Computed values

When a Ge-on-Ga substitution ($\mathrm{Ge_{Ga}}$) (site 2 of 4) in ordered GaTe$_{0.25}$Se$_{0.5}$S$_{0.25}$ [No. 156] (1 in 16) is calculated with DFT-LDA (remark: doubtful: the moment doesn't fit the electron count, so bands are partly filled on this k-mesh), the net spin moment of the cell is 0.557 μB and the largest spin moment on one atom is 0.160 μB. We ran GGA-PBEsol on a neutral missing Ca atom ($\mathrm{v_{Ca}}$) in 3R-calcium disilicide [No. 166] (48-atom cell) (remark: doubtful: the average over energy may be far from the value at the Fermi level itself, and can even change the other way) and found that its density of states within about 0.4 eV of the Fermi level is 0.184 states/eV per atom. We ran GGA-PBE on K$_{2}$AgAuO$_{4}$ [No. 2] and found that its elastic Debye temperature is 282.4 K. We ran GGA-PBEsol on HgZnSnSe$_{2}$S$_{2}$ [No. 5] and found that its density is 5.700 g/cm³, its mean distance to the nearest neighbour is 2.410 Å, its lattice constant a is 7.961 Å, its lattice constant b is 10.87 Å, its lattice constant c is 5.675 Å and its β of the conventional cell is 133.9 °. When WMo$_{2}$VS$_{8}$ [No. 8] is calculated with rVV10 (remark: doubtful: it includes the strain energy of another functional's geometry), the energy of formation is -0.92 eV per atom. When BaSrBi [No. 44] is calculated with PET-MAD-S 1.6 (machine-learned potential), the shear modulus (Hill average) is 17.56 GPa, the Young's modulus (Hill average) is 42.50 GPa, the Poisson's ratio (Hill average) is 0.210, the longitudinal speed of sound in a polycrystal is 2.892 km/s, the transverse speed of sound in a polycrystal is 1.752 km/s and the elastic Debye temperature is 165.9 K. When InGaO$_{3}$ [No. 161] is calculated with PBEsol+D3(BJ), the energy of mixing from In2O3 and Ga2O3 in the R-3c structure is 15.31 meV/atom. We ran MACE-MPA-0 (machine-learned potential) on the (11-20) surface of TlAlPAs [P3m1] (8.2 Å film) and found that its surface energy is 0.44 J/m². When a (10-10) slab of zinc (about 12 Å thick) is calculated with GGA-PBE (remark: doubtful), the height between the outermost atoms is 9.723 Å. When the ordered Sn$_{0.5}$Ge$_{0.5}$O$_{2}$(001) surface [No. 14] (9.8 Å film) is calculated with PBE+D3(BJ) (remark: doubtful: it includes the strain energy of another functional's geometry), the surface energy is 1.63 J/m². When the ruthenium(10-10) surface (11.8 Å film) is calculated with GGA-PBEsol (remark: doubtful: it includes the strain energy of another functional's geometry), the surface energy is 3.54 J/m². We ran MEAM (force field) on aluminum nitride and found that its volume is 10.4 Å³ per atom. Experiment gives AlN (P63mc) a volume of 10.43 Å³/atom (diffraction). When the (11-20) surface of MnZnS2 [P3m1] (7.7 Å film) is calculated with DFT-LDA (remark: not the ground state), the ionization potential is 5.01 eV. We ran GGA-PBEsol on CaTaFe$_{4}$ [No. 216] and found that its density of states within about 0.4 eV of the Fermi level is 0.826 states/eV per atom, its spin polarisation near the Fermi level is -1.17 % and its largest spin moment on one atom is 1.692 μB. We ran PBE+D3(BJ) on a sheet of InGaSSe [P63mc] (2 layers) and found that its computed smallest direct gap is 1.213 eV. We ran SevenNet-l3i5 (machine-learned potential) on the NaCl-type lanthanum monotelluride(110) surface (13.6 Å film) and found that its surface energy is 0.55 J/m².